| Compound | Symmetry | System | Functional | Remark | Result | experimental value |
|---|---|---|---|---|---|---|
| RhAg2Zn4 | #139 | - | PET-OMat-S (machine-learned potential) | without LO-TO splitting | highest phonon wavenumber at q = 0 (without LO–TO splitting) 218 cm⁻¹ | - |
| Al3PAs2 | Pmm2 | on the lattice of Ga3PAs2 | SCAN0 | - | calculated band gap Eg 2.74 eV | - |
| CdZnTe2 | #160 | [1-100]–[0001] shear strain: +4.5% | DFT-r2SCAN | - | strain energy 3.076 meV atom⁻¹; σ_shear 0.696 GPa | - |
| V2AlC | #160 | - | PET-OMat-S (machine-learned potential) | - | B0 168 GPa | V2AlC (MAX 211): bulk modulus = 201 GPa (anvil cell compression) |
| TiZrSb | I4/mmm | - | DFT-PBEsol | - | mean atomic volume 20.3 Å³/atom | - |
| In2GaAl3As6 | #157 | - | DFT-PBEsol | without LO-TO splitting | highest phonon wavenumber at q = 0 (without LO–TO splitting) 344 cm⁻¹ | - |
| Pt5ZnAl2 | Cmmm | - | SevenNet-l3i5 (machine-learned potential) | - | B0 205 GPa | - |
| ZrCuSn | P63mc | +1.5% biaxial strain in the (0001) plane, other dimensions held | PET-OMAD-S (machine-learned potential) | without LO-TO splitting | highest phonon wavenumber at q = 0 (without LO–TO splitting) 199 cm⁻¹ | - |
| NaSr2InBr6 | #146 | - | MACE-MPA-0 (machine-learned potential) | - | mean atomic volume 38.0 Å³/atom | - |
| Zr2SeS | #74 | - | PET-OMat-S (machine-learned potential) | - | mean atomic volume 19.5 Å³/atom | - |
| YSc2AlN4 | #166 | -1.6% isotropic strain within the (10-10) plane | DFT-PBEsol | - | lowest zone-centre optic mode frequency (negative when imaginary) 142.8 cm⁻¹ | - |
| Pt2Si | #139 | (100) biaxial strain, ε∥ = +2.4%, ε⊥ = 0 | DFT-PBEsol | - | lowest zone-centre optic mode frequency (negative when imaginary) 117.6 cm⁻¹ | - |
| Mg2H2O3 | #164 | -3% strain applied along the [11-20] axis | PET-OMAD-S+D3(BJ) (machine-learned potential) | - | lowest zone-centre optic mode frequency (negative when imaginary) -49.32 cm⁻¹ | - |
| wolframite-type MgWO4 | - | [100]–[010] shear strain: +3.38% | DFT-r2SCAN | without LO-TO splitting | highest phonon wavenumber at q = 0 (without LO–TO splitting) 923 cm⁻¹ | unstrained MgWO4 (P2/c): highest zone-centre phonon = 917 cm⁻¹ (Raman spectroscopy) |
| Ba2SrCaS4 | P2/m | +2.25% uniaxial strain along [100] | DFT-r2SCAN | - | lowest zone-centre optic mode frequency (negative when imaginary) 68.48 cm⁻¹ | - |
| Ag2Pd3Zn | P4/mmm | - | DFT (LDA) | - | near-Fermi-level density of states (DOS, window half-width ≈ 0.2 eV) 0.311 states/eV per atom | - |